{"compound": "Sb2 Se1 Te2", "space_group": "R3m, rhombohedral", "method": "HSE06@PBE", "computed smallest direct gap [eV]": 0.239, "expt.": "Sb2 Se1 Te2 (alloy, R-3m): band gap 0.38 eV (4.2 K, infrared transmission)"}
{"compound": "ordered In0.5Ga0.5As0.5Sb0.5(11-20) surface", "space_group": "P3m1, trigonal", "system": "4.3 Å film", "method": "MACE-MPA-0 (machine-learned potential)", "surface energy [J/m²]": 0.29}
{"compound": "ordered WSe1.25Te0.75", "space_group": "P1, triclinic", "system": "neutral Se_W center (site 3 of 4), 24-atom cell, from the pure elements", "method": "LDA", "remark": "doubtful: it includes the strain energy of another functional's geometry", "formation energy [eV]": 2.76}
{"compound": "ordered Ge0.75Si0.25", "space_group": "P-4m2, tetragonal", "system": "neutral v_Si center, 32-atom cell", "method": "PBE", "mean outward shift of the defect site's first shell of neighbours [Å]": -0.206, "largest shift of a host atom [Å]": 0.223}
{"compound": "Nb1 S2", "system": "neutral v_Nb center in a sheet, 36-atom cell", "method": "WC", "work function [eV]": 6.16}
{"compound": "ordered BiSbSe1.5Te1.5", "space_group": "Cm, monoclinic", "method": "PBE", "lattice constant a [Å]": 21.27, "lattice constant b [Å]": 4.258, "lattice constant c [Å]": 7.371, "density [g/cm³]": 6.418, "mean distance to the nearest neighbour [Å]": 2.935, "β of the conventional cell [°]": 96.78}
{"compound": "Co2 Ni1 Si6(100) surface", "space_group": "I4/mmm, tetragonal", "system": "5.6 Å film", "method": "r2SCAN", "work function [eV]": 4.98}
{"compound": "Co1 Ni1 Si2 Ta2", "space_group": "R3m, rhombohedral", "system": "neutral Ni_Si center (next to 3 Co and 1 Ni), 24-atom cell, from the pure elements", "method": "PET-OMat-S (machine-learned potential)", "formation energy [eV]": 1.23}
{"compound": "MgZnO2", "space_group": "Pm", "system": "Sb substituting for Mg (site 3 of 3), 1 in 6", "method": "r2SCAN", "lattice constant a [Å]": 4.575, "lattice constant b [Å]": 3.243, "lattice constant c [Å]": 9.961, "mean distance from the doped site to its 4 nearest neighbours [Å]": 2.256, "change in volume per atom [%]": 4.152}
{"compound": "Ag1 Au1", "space_group": "P4/mmm, tetragonal", "method": "MACE-MPA-0 (machine-learned potential)", "bulk modulus [GPa]": 103}
{"compound": "wurtzite InSb(11-20) surface", "space_group": "P6_3mc, hexagonal", "system": "9.2 Å film", "method": "revTPSS", "ionization potential [eV]": 4.81, "expt.": "InSb (F-43m): ionisation energy 4.8 eV (photoemission threshold)"}
{"compound": "N2 Sc1 Y1", "space_group": "C2/m, monoclinic", "system": "neutral Y_i center, 32-atom cell, from the pure elements", "method": "PBE", "formation energy [eV]": 6.10}
{"compound": "Ag1 Cu6 K1 O4", "space_group": "R-3m, rhombohedral", "method": "PBE", "formation energy [eV per atom]": -0.45}
{"compound": "CdI2-type MgBr2", "system": "sheet, 3 layers", "method": "PBE", "ionization potential [eV]": 7.32}
{"compound": "Lu1 O8 Sc1 Ta2", "space_group": "C2, monoclinic", "system": "neutral v_O center (site 2 of 4), 24-atom cell", "method": "HSEsol", "computed widest gap near the Fermi level [eV]": 2.934, "computed gap between filled and empty levels [eV]": 1.974}
{"compound": "Al2 Nb1 Ru4 Ti1", "space_group": "R-3m, rhombohedral", "method": "r2SCAN+D3(BJ)", "density of states within about 0.4 eV of the Fermi level [states/eV per atom]": 0.447}
{"compound": "CuPt-ordered Ga0.5Al0.5As(11-20) surface", "system": "8.1 Å film", "method": "r2SCAN", "ionization potential [eV]": 5.47}
{"compound": "romarchite (SnO)", "system": "sheet, 1 layer", "method": "vdW-DF-cx", "electron affinity [eV]": 2.20, "expt.": "SnO (P4/nmm): electron affinity 3.8 eV (printed film about 4 nm thick, UPS)"}
{"compound": "Hg3ZnSe2S2", "space_group": "Pm", "method": "Stillinger-Weber (force field)", "elastic Debye temperature [K]": 204.3}
{"compound": "Br2 Cl1 In4 N3", "space_group": "Cm, monoclinic", "method": "revPBE", "remark": "doubtful: it includes the strain energy of another functional's geometry", "energy of mixing from In4N3Cl3 and In4N3Br3 in the Cm structure [meV/atom]": 1.131}
{"compound": "Li1 Sb1 Se2", "space_group": "Cm, monoclinic", "method": "PBEsol", "remark": "doubtful: it includes the strain energy of another functional's geometry", "formation energy [eV per atom]": -0.62}
{"compound": "Al2 Th1(11-20) surface", "space_group": "P6/mmm, hexagonal", "system": "8.8 Å film", "method": "r2SCAN+rVV10", "work function [eV]": 4.19}
{"compound": "Ir1 Te2", "space_group": "P-3m1, trigonal", "system": "sheet, 3 layers", "method": "LDA", "work function [eV]": 5.10, "expt.": "Ir1 Te2 (P-3m1): work function 5.3 eV (single crystal, (001) face, 298 K, photoemission secondary-electron edge)"}
{"compound": "SrGa2", "space_group": "P6/mmm", "system": "neutral Sr vacancy, 24-atom cell, Ga-rich", "method": "rev-vdW-DF2", "remark": "doubtful: it includes the strain energy of another functional's geometry", "formation energy [eV]": 1.66}
{"compound": "Cs6OBrCl3", "space_group": "R-3c", "method": "PBEsol", "density [g/cm³]": 3.946, "mean distance to the nearest neighbour [Å]": 3.058, "lattice constant a [Å]": 13.07, "lattice constant c [Å]": 17.05, "mean distance from Cl to its 6 nearest neighbours [Å]": 3.518, "mean distance from Br to its 6 nearest neighbours [Å]": 3.516}
{"compound": "As2 Co2 Sr1(101) surface", "space_group": "I4/mmm, tetragonal", "system": "3.7 Å film", "method": "PBEsol", "density of states within about 0.2 eV of the Fermi level [states/eV per atom]": 0.842, "spin polarisation near the Fermi level [%]": -62.50, "largest spin moment on one atom [μB]": 0.827}
{"compound": "Ge3 Si2 Sn1(11-20) surface", "space_group": "P3m1, trigonal", "system": "8.1 Å film, hydrogen-capped", "method": "revPBE", "computed band gap [eV]": 1.36}
{"compound": "CdCl2-type CdBr2", "space_group": "R-3m, rhombohedral", "system": "sheet, 1 layer", "method": "PBE+D3", "electron affinity [eV]": 3.97}
{"compound": "wolframite-type ScTaO4(010) surface", "system": "11.3 Å film", "method": "PBEsol", "surface energy [J/m²]": 0.94}
{"compound": "ordered Hf0.75Ti0.25N", "space_group": "Cmmm, orthorhombic", "system": "W_Hf center (site 1 of 2), 8.33% W", "method": "PBE", "density of states within about 0.4 eV of the Fermi level [states/eV per atom]": 0.354}
{"compound": "C1 N2 Nb2 Ta1", "space_group": "P-6m2, hexagonal", "system": "vanadium-for-Nb substitution, 1 in 8", "method": "SevenNet-l3i5 (machine-learned potential)", "substitution energy [eV]": 0.65}
{"compound": "Ge1 Mo1 Si5 W2", "space_group": "Cm, monoclinic", "method": "PBE", "volume [Å³ per atom]": 13.9}